Computed values

Calculations on WSeTe (Pm) with PBE+D3(BJ) yield a mean distance from the W site to its 8 nearest neighbours of 2.710 Å.

With GGA-PBE, we obtain for Ge2N2O (Cmc21) a volume of 14.3 Å³/atom. Experiment gives it a volume of 13.68 Å³/atom (diffraction).

With GGA-PBEsol, we obtain for Li6S2HCl (C2) a mean electron mass of 0.59 m_e.

With GGA-PBE, we obtain for ScBN2 (Pna21) (at 5 GPa) a calculated band gap of 1.88 eV.